According to MACE-MPA-0 (machine-learned potential), Sc8Ni6InSn (space group P2/m) has a volume per atom of 17.6 Å3/atom.
At the PET-OMAD-S (machine-learned potential) level, Ba2GaSn6 (space group Fm-3m) shows a volume per atom of 29.8 Å3/atom.
At the DFT (PBEsol) level, AlB2-type BaGa2 (space group P6/mmm) shows a volume per atom of 27.8 Å3/atom.
In the lab, TiSe2 (P-3m1) shows a volume of 21.80 Å³/atom (diffraction). According to r2SCAN+D3(BJ), TiSe2 (space group R-3m) has a volume per atom of 22.5 Å3/atom.
At the DFT (PBEsol) level, Ta5WRu6 (space group Immm) shows a volume per atom of 15.3 Å3/atom.
As measured, Ta2O5 (Pmmm) has a volume of 12.73 Å³/atom (diffraction). According to DFT (PBEsol), B-Ta2O5 has a volume per atom of 12.0 Å3/atom.
At the PET-OMat-S (machine-learned potential) level, CoPtZn2 (space group Fm-3m) shows a volume per atom of 13.3 Å3/atom.
According to PBEsol+D3(BJ), K2SBrCl5 (space group I4mm) has a volume per atom of 24.0 Å3/atom.
According to r2SCAN meta-GGA, SnGe4Se4Te (space group R3m) has a volume per atom of 25.5 Å3/atom.
At the vdW-DF2 level, wurtzite GaSb (space group P63mc) shows a volume per atom of 33.8 Å3/atom.
According to DFT-LDA, Ca2Ag2BiSb (space group Pmc2_1) has a volume per atom of 23.9 Å3/atom.
At the r2SCAN+rVV10 level, Ti6CoCu5 (space group Cmm2) shows a volume per atom of 13.8 Å3/atom.
At the PET-OMat-S (machine-learned potential) level, MgHfPt2Bi2 (space group I-42d) shows a volume per atom of 23.4 Å3/atom.
At the DFT (PBEsol) level, Zr2CoNiPd2Ge3 (space group Amm2) shows a volume per atom of 15.2 Å3/atom.
At the SevenNet-l3i5 (machine-learned potential) level, AgAuAl2O4 (space group C2/m) shows a volume per atom of 11.5 Å3/atom.
As measured, HfO2 (P21/c) has a volume of 11.53 Å³/atom (diffraction). At the DFT (PBEsol) level, HfO2 (space group Pmn2_1) shows a volume per atom of 11.1 Å3/atom.
At the DFT (PBEsol) level, Pd2Sn3 (space group P63/mmc) shows a volume per atom of 21.1 Å3/atom.
At the DFT (PBEsol) level, RhPdO2 delafossite shows a volume per atom of 11.8 Å3/atom.
At the MACE-MPA-0 (machine-learned potential) level, HfZr3O8 (space group P422) shows a volume per atom of 11.5 Å3/atom.
At the HSE06 hybrid DFT level, SbVO4 (space group I4_1/a) shows a volume per atom of 12.0 Å3/atom.
At the PET-OMat-S (machine-learned potential) level, Ti3FeIr2 (space group P4/mmm) shows a volume per atom of 14.4 Å3/atom.
At the PET-OMat-S+D3(BJ) (machine-learned potential) level, Sr4Zn2As2BiSb (space group Cm) shows a volume per atom of 29.6 Å3/atom.
At the DFT-LDA level, InGa5Te3Se3 (space group Cm) shows a volume per atom of 27.3 Å3/atom.
At the PET-MAD-S 1.6 (machine-learned potential) level, LiN3 (space group C2/m) shows a volume per atom of 10.7 Å3/atom.
According to HSE06 hybrid DFT, YInSe2 (space group R-3m) has a volume per atom of 28.6 Å3/atom.
According to DFT (PBEsol), Zr4NbPd3 (space group P4/mmm) has a volume per atom of 18.4 Å3/atom.
Experimentally, Li2GeO3 (Cmc21) has a volume of 10.66 Å³/atom (diffraction). At the DFT (PBEsol) level, Li2GeO3 (space group Imm2) shows a volume per atom of 10.5 Å3/atom.
At the HSE06 hybrid DFT level, MgZn4Se4Te (space group Imm2) shows a volume per atom of 24.9 Å3/atom.
When MgTe (P63mc) is measured, the volume is 32.42 Å³/atom (diffraction). At the HSE06+D3 level, MgTe (space group R-3m) shows a volume per atom of 32.9 Å3/atom.
At the r2SCAN meta-GGA level, Al2InGaTeSeS2 (space group Pm) shows a volume per atom of 27.6 Å3/atom.
At the DFT (PBEsol) level, AuHf (space group P4/nmm) shows a volume per atom of 19.0 Å3/atom.
At the DFT (PBEsol) level, BaGeN2 (space group I-42d) shows a volume per atom of 15.5 Å3/atom.